{"formula": "ordered Sc₀.₇₅Al₀.₂₅N", "sg": "C2/m, monoclinic", "xc": "GGA-PBEsol", "volume [Å³ per atom]": 10.5}
{"formula": "Al₅As₃Se₃", "sg": "Pmm2, orthorhombic", "case": "pressure: 1 GPa", "xc": "HSE06 hybrid DFT", "volume [Å³ per atom]": 23.6}
{"formula": "BaPt₄Ag", "sg": "F4̄3m, cubic", "xc": "r2SCAN meta-GGA", "volume [Å³ per atom]": 19.4}
{"formula": "AsSeF", "sg": "P2₁, monoclinic", "xc": "r2SCAN+D3(BJ)", "volume [Å³ per atom]": 20.9}
{"formula": "NiGe", "sg": "I4/mmm, tetragonal", "xc": "MACE-MPA-0 (machine-learned potential)", "volume [Å³ per atom]": 14.1, "experiment": "NiGe (Pnma): volume 13.40 Å³/atom (diffraction)"}
{"formula": "SrP₆", "sg": "Pm3̄m, cubic", "xc": "r2SCAN meta-GGA", "volume [Å³ per atom]": 28.2}
{"formula": "Zr₃Pd₅", "sg": "P4/mmm, tetragonal", "case": "under uniaxial strain of +1.5% in the [110] direction", "xc": "GGA-PBEsol", "volume [Å³ per atom]": 17.3}
{"formula": "MgLa₂TaO₆", "sg": "R3̄, rhombohedral", "xc": "PET-OMat-S (machine-learned potential)", "volume [Å³ per atom]": 12.9}
{"formula": "TaMo₇", "sg": "P4/mmm, tetragonal", "case": "under uniaxial strain of -0.8% in the [110] direction", "xc": "r2SCAN meta-GGA", "volume [Å³ per atom]": 15.9}
{"formula": "La₄PdAg₃", "sg": "Pmm2, orthorhombic", "case": "+1.5% isotropic strain within the (001) plane", "xc": "GGA-PBEsol", "volume [Å³ per atom]": 27.0}
{"formula": "C₁₀H₈N₂", "sg": "P2₁/c, monoclinic", "case": "pressure: 1.5 GPa", "xc": "rVV10", "volume [Å³ per atom]": 9.2, "experiment": "C10H8N2 (P21/c) at ambient pressure: volume 10.67 Å³/atom (100 K, diffraction)"}
{"formula": "BaLaMn₂S₅", "sg": "P4/mmm, tetragonal", "case": "-1.5% isotropic strain within the (001) plane", "xc": "MACE-MPA-0 (machine-learned potential)", "volume [Å³ per atom]": 22.7}
{"formula": "KAuCl4", "sg": "P21/c", "case": "+0.8% uniaxial strain along [010]", "xc": "GGA-PBEsol", "volume [Å³ per atom]": 28.0, "experiment": "unstrained KAuCl4 (P21/c): volume 27.61 Å³/atom (diffraction)"}
{"formula": "Hg₃Zn₅S₆Se₂", "sg": "P3m1, trigonal", "xc": "GGA-PBEsol", "volume [Å³ per atom]": 22.2}
{"formula": "ZrPtSi", "sg": "P6₃mc, hexagonal", "xc": "r2SCAN meta-GGA", "volume [Å³ per atom]": 17.2, "experiment": "ZrPtSi (Pnma): volume 16.17 Å³/atom (295 K, diffraction)"}
{"formula": "AlB₂", "sg": "P6/mmm, hexagonal", "case": "under uniaxial strain of +1% in the [11̄00] direction", "xc": "PET-OMat-S (machine-learned potential)", "volume [Å³ per atom]": 8.6}
{"formula": "MoFe4Au", "sg": "F-43m", "case": "+1% biaxial strain in the (001) plane", "xc": "GGA-PBEsol", "remark": "doubtful", "volume [Å³ per atom]": 12.4}
{"formula": "LuLiO₂", "sg": "P6₃/mmc, hexagonal", "xc": "r2SCAN meta-GGA", "volume [Å³ per atom]": 14.3}
{"formula": "Au₂Sb₃", "sg": "P6₃/mmc, hexagonal", "xc": "HISS", "volume [Å³ per atom]": 24.8}
{"formula": "In₅N₃As₂", "sg": "C2, monoclinic", "xc": "GGA-PBEsol", "volume [Å³ per atom]": 19.6}
{"formula": "ordered Si₀.₅Ge₀.₄Sn₀.₁", "sg": "Imm2, orthorhombic", "xc": "r2SCAN meta-GGA", "volume [Å³ per atom]": 22.4}
{"formula": "Li2WS4", "sg": "I-42m", "xc": "r2SCAN+rVV10", "volume [Å³ per atom]": 24.1}
{"formula": "SrCuMg₂F₈", "sg": "Cmmm, orthorhombic", "xc": "MACE-MPA-0 (machine-learned potential)", "volume [Å³ per atom]": 13.7}
{"formula": "In₄NPAs₂", "sg": "P3m1, trigonal", "case": "pressure: 2 GPa", "xc": "PET-MAD-S 1.6 (machine-learned potential)", "volume [Å³ per atom]": 23.6}
{"formula": "Co2Cu4Al", "sg": "R3m", "xc": "r2SCAN meta-GGA", "remark": "doubtful", "volume [Å³ per atom]": 11.7}
{"formula": "RhC6N6H3", "sg": "P-31m", "xc": "HSE06 hybrid DFT", "volume [Å³ per atom]": 13.8}
{"formula": "Pb₃CdSnTe₅", "sg": "R3m, rhombohedral", "case": "+0.8% isotropic strain within the (0001) plane", "xc": "r2SCAN meta-GGA", "volume [Å³ per atom]": 33.2}
{"formula": "VNi₂", "sg": "I4/mmm, tetragonal", "xc": "MS-PBEl", "volume [Å³ per atom]": 11.3, "experiment": "VNi2 (Immm): volume 11.57 Å³/atom (diffraction)"}
{"formula": "Ni₂Cu₃", "sg": "Immm, orthorhombic", "case": "+1% isotropic strain within the (100) plane", "xc": "GGA-PBEsol", "volume [Å³ per atom]": 11.0}
{"formula": "In4BN4As", "sg": "R3m", "case": "at 1 GPa", "xc": "GGA-PBEsol", "volume [Å³ per atom]": 15.2}
{"formula": "Cu₃NbO₄", "sg": "I4̄2m, tetragonal", "xc": "GGA-PBEsol", "volume [Å³ per atom]": 12.1}
{"formula": "ZrNi2Al5", "sg": "I4/mmm", "xc": "EAM (force field)", "remark": "doubtful: it relaxed to a cell whose proportions differ from the given one's by over 8%", "volume [Å³ per atom]": 16.0}